Experiment gives Ce2O3 (P-3m1) a formation enthalpy of -430.9 kcal/mol (hexagonal, 298.15 K). Calculations on A-type Ce2O3 with B3LYP yield a formation energy of -3.7 eV/atom.

With LDA, we obtain for LiGaS2 (space group Pna21) a formation energy of -1.1 eV/atom.

With PBEsol, we obtain for rock-salt SmTe (space group #225) (4f electrons in the valence) a formation energy of -1.7 eV/atom.

In experiments on Rh2O3 (phase not stated), the formation enthalpy is -91.5 kcal/mol (298 K). With r²SCAN, we obtain for Rh2O3 (space group R-3c) a formation energy of -0.9 eV/atom.

In the lab, Li2Se (Fm-3m) shows a formation enthalpy of -442.3 kJ/mol, or -1.528 eV/atom (calorimetry). With vdW-DF2, we obtain for antifluorite Li2Se a formation energy of -1.4 eV/atom.

With revPBE+D3, we obtain for Zn2PN3 (space group #36) a formation energy of -0.4 eV/atom.

With PBE, we obtain for AgZr2 (space group #139) a formation energy of -0.1 eV/atom.

Experiment gives MgFe2O4 (magnesioferrite, Fd-3m) a formation enthalpy of -1427 kJ/mol (298.15 K). With r2SCAN+D3, we obtain for MgFe2O4 (space group Imma) (remark: D3 may have made this false) a formation energy of -2.1 eV/atom.

Experiment gives FeBr2 (P-3m1) a formation enthalpy of -249.8 kJ/mol (298 K). With B3LYP, we obtain for FeBr2 (space group #164) (remark: it relaxed far from the starting structure) a formation energy of -1.0 eV/atom.

With PBEsol, we obtain for ZnMn2As2 (space group #164) a formation energy of 0.1 eV/atom.

With PBEsol, we obtain for C14 Mn2Sc a formation energy of -0.1 eV/atom.

Experimentally, LiNO3 (R-3c) has a formation enthalpy of -482.3 kJ/mol (trigonal, 298 K). With RPBE, we obtain for LiNO3 (space group #167) a formation energy of -0.8 eV/atom.

Experimentally, ScIr (Pm-3m) has a formation enthalpy of -180 kJ/mol (give or take 0.031, by direct synthesis calorimetry). With LDA, we obtain for B2 ScIr (space group Pm-3m) a formation energy of -1.1 eV/atom.

Experimentally, Al2La (Fd-3m) has a formation enthalpy of -36 kcal/mol (298 K). With r2SCAN+rVV10, we obtain for cubic Laves phase Al2La a formation energy of -0.5 eV/atom.

Calculations on V4AlS8 (space group #216) with optB86b-vdW yield a formation energy of -1.1 eV/atom.

In experiments on NiLu (Pnma), the formation enthalpy is -95 kJ/mol (give or take 0.023, by high-temperature direct synthesis calorimetry). With r2SCAN+rVV10, we obtain for NiLu (space group #62) a formation energy of -0.5 eV/atom.